{"compound": "Ga2Al2B3P7", "space_group": "Imm2, No. 44", "method": "PBE0", "calculated lowest direct band-gap energy E_dir [eV]": 2.067}
{"compound": "anatase TiO2", "system": "-0.8% (001) biaxial strain", "method": "GGA-PBEsol", "volume [Å³/atom]": 11.3, "experiment": "unstrained TiO2 (I41/amd): volume 11.37 Å³/atom (298 K, diffraction)"}